DFT results

DFT (PBE) run on BaCoSO (Cmcm), spins alternating (001) planes finished: magnetic moment per atom = 0.0 μB/atom
r2SCAN meta-GGA run on Ta2WMoC4 (Amm2), +1.5% biaxial strain in the (010) plane finished: calculated E_gap = 0.0 eV
DFT (PBE) run on FeSi2 (Fm-3m) finished: D_calc = 4.758 g/cm³, average nearest-neighbour interatomic distance = 2.333 Å, lattice parameter a = 5.388 Å, shortest interatomic distance involving Fe = 2.333 Å [expt.: a = 5.43 Å (γ, cubic CaF2 type, metastable phase); FeSi2 (β, Cmce): density 4.93 g/cm³ (300 K)]
HSE06 hybrid DFT run on ScIn2GaN4 (Cm) finished: calculated smallest valence-to-conduction band gap at the same k-point = 2.096 eV
MACE-MPA-0 (machine-learned potential) run on Ba2CaSn3O9 (Cmmm) finished: lowest ω_opt(Γ) (< 0 if imaginary) = -125.9 cm^-1
DFT (PBEsol) run on Ca2ScNbO6 (P4/mmm) finished: V/N = 13 A^3/atom
DFT-LDA run on MnBr2 (C2/m), at 3 GPa finished: maximum spin magnetic moment on a single atom = 4.652 Bohr magnetons [expt.: MnBr2 (trigonal, P-3m1) at ambient pressure: ordered moment 5 μB (for Mn, 1.35 K)]
DFT (PBE) run on Ta5NbC6 (P-6), at 3 GPa finished: (V − V0)/V0 = -1.198 %
DFT (PBEsol) run on Pt2Ga3 (P-3m1), on the lattice of Pt2Al3 finished: bulk resistivity × MFP, c direction = 23.85 10⁻¹⁶ Ω m²
PW91 run on TiNbCN (R3m) finished: D(E) averaged from about 0.2 eV below to about 0.2 eV above EF = 0.358 states/eV per atom, mean carrier speed at the Fermi energy = 6.106 10⁵ m/s
WC run on SrMn2As2 (P-3m1), no spin (remark: doubtful: it includes the strain energy of another functional's geometry) finished: total energy relative to the ferromagnetically initialized calculation = 259.7 meV per Mn atom
Stillinger-Weber (force field) run on ordered CdS0.125Se0.875 (Pm) finished: V/N = 27 A^3/atom
PET-OMat-S (machine-learned potential) run on In3Al3PAs5 (P3m1) finished: elastic tensor component C44 = 27.27 GPa
DFT (PBEsol) run on MgCdZn2Te4 (Cm), +0.75% biaxial strain in the (001) plane finished: V/N = 31 A^3/atom
DFT (PBEsol) run on TiSi2 (Fm-3m) finished: V/N = 17 A^3/atom [expt.: TiSi2 (Fddd): volume 14.14 Å³/atom (diffraction)]
DFT (PBE) run on Bi2Se3O10 (C2/c), -1.2% biaxial strain in the (001) plane finished: largest Bi–ligand distance in the first coordination shell = 2.298 Å, out-of-plane strain ε⊥ for the (001) orientation = 0.398 %